Computed values

[PBEsol+DMFT] tetragonal Ni4CoFe3 (space group P4/mmm): largest lasting moment of a d shell in the paramagnet = 2.120 μB, largest instantaneous moment of a d shell = 2.532 μB
[MACE-MPA-0 (machine-learned potential)] hexagonal PdBaP (space group P63/mmc): formation energy = -0.94 eV per atom
[PBEsol+U] AmOBr, 2D sheet, isotropic in-plane strain of +1.5%: electron affinity = 4.86 eV
[AM05] cubic Cu3Co (space group Pm-3m), parallel spin configuration: net magnetic moment = 0.28 μB per atom
[HSE] Hf2Sn (space group I4/mmm), +1.5% biaxial strain in the (001) plane (remark: doubtful: the average over energy may be far from the value at the Fermi level itself, and can even change the other way): density of states within about 0.2 eV of the Fermi level = 0.303 states/eV per atom
[GGA-PBEsol] A15 PtMo3 (space group Pm-3n): volume = 15.2 Å³ per atom [measured: volume 15.50 Å³/atom (diffraction)]
[AM05+U] hexagonal NpCl3 (space group P63/m), uniaxial strain ∥ [0001]: +1%: net magnetic moment = 1.00 μB per atom
[AM05] AlB2-type CrB2, biaxially strained by -1% in the (0001) plane (remark: doubtful): volume = 7.2 Å³ per atom [measured: unstrained CrB2 (P6/mmm): volume 7.82 Å³/atom (diffraction)]
[GGA-PBEsol] tetragonal Al3Rh2Ru (space group P4/mmm), keeping the RuRh2Ga3 lattice: density of states within about 0.2 eV of the Fermi level = 0.300 states/eV per atom
[WC] tetragonal AgK2Br7 (space group I4/mmm) (remark: doubtful: it includes the strain energy of another functional's geometry): formation energy = -0.88 eV per atom
[LDA] 2H-CdI2: lowest optical phonon at the zone centre (negative if imaginary) = 61.87 cm⁻¹
[r²SCAN] rhombohedral Sn4Co3 (space group R-3m): net magnetic moment = 0.23 μB per atom
[HSE] tetragonal HfK2ClBr5 (space group I4mm): formation energy = -1.86 eV per atom
[MS-B86bl] orthorhombic Mo4W3 (space group Fmm2): calculated band gap = 0.00 eV
[r²SCAN] orthorhombic PtFe3Ir3 (space group Cmcm): volume = 13.6 Å³ per atom
[GGA-PBEsol] monoclinic PtNa2O3 (space group C2/m): volume = 11.3 Å³ per atom [measured: PtNa2O3 (C2/c): volume 11.23 Å³/atom (diffraction)]
[r²SCAN] monoclinic La2C2As4ClF (space group Pm): calculated band gap = 0.46 eV
[r2SCAN+D3(BJ)] POCl3 (space group Pmn21), at 4.5 GPa: median energy of the optical transitions = 10.70 eV
[MEAM (force field)] tetragonal Co7Cr (space group P4/mmm) (remark: without LO-TO splitting): highest zone-center phonon frequency = 247 cm⁻¹
[optB86b-vdW] orthorhombic PbHgBeSe4 (space group Ama2): density of states within about 0.4 eV of the Fermi level = 0.384 states/eV per atom
[MACE-MPA-0 (machine-learned potential)] HfTa2Si2 (space group P4/mbm): bulk modulus = 184 GPa
[GGA-PBEsol] monoclinic Ni3Ru4Cu (space group P2/m) (remark: without LO-TO splitting): highest zone-center phonon frequency = 273 cm⁻¹
[GGA-PBEsol] Cs2GeCl3Br (space group I4mm): formation energy = -1.55 eV per atom
[GGA-PBEsol] MgMn3Te4 (space group P-43m) (remark: not the ground state; doubtful: the gap is so narrow that the bands may be inverted): hole mass (harmonic mean over directions) = 0.224 m_e
[EV93] La4AsPTe2 (space group Pmm2), -3% biaxial strain in the (001) plane: density of states within about 0.2 eV of the Fermi level = 0.359 states/eV per atom
[r²SCAN] tetragonal InYOS2 (space group P4/nmm) (remark: doubtful): hole mass (harmonic mean over directions) = 0.765 m_e
[r²SCAN] trigonal PtIrRaSe6 (space group P312): lattice constant a = 6.413 Å, lattice constant c = 7.522 Å, density = 6.737 g/cm³, mean distance to the nearest neighbour = 2.564 Å
[MACE-MPA-0 (machine-learned potential)] hexagonal PtRu7 (space group P-6m2): bulk modulus = 330 GPa
[PBEsol+DMFT] triclinic C12H10CuN12 (space group P-1), biaxially strained by -0.75% in the (001) plane: largest lasting moment of a d shell in the paramagnet = 0.712 μB, largest instantaneous moment of a d shell = 0.872 μB
[MACE-MPA-0 (machine-learned potential)] hexagonal Ga2Ni4TaSc (space group P-6m2): formation energy = -0.50 eV per atom
[r²SCAN] orthorhombic Ni3CoNb2 (space group Cmmm): density of states within about 0.2 eV of the Fermi level = 1.040 states/eV per atom
[r2SCAN+D3(BJ)] Mg4Se2I3Br (space group Cm): calculated smallest direct gap = 3.159 eV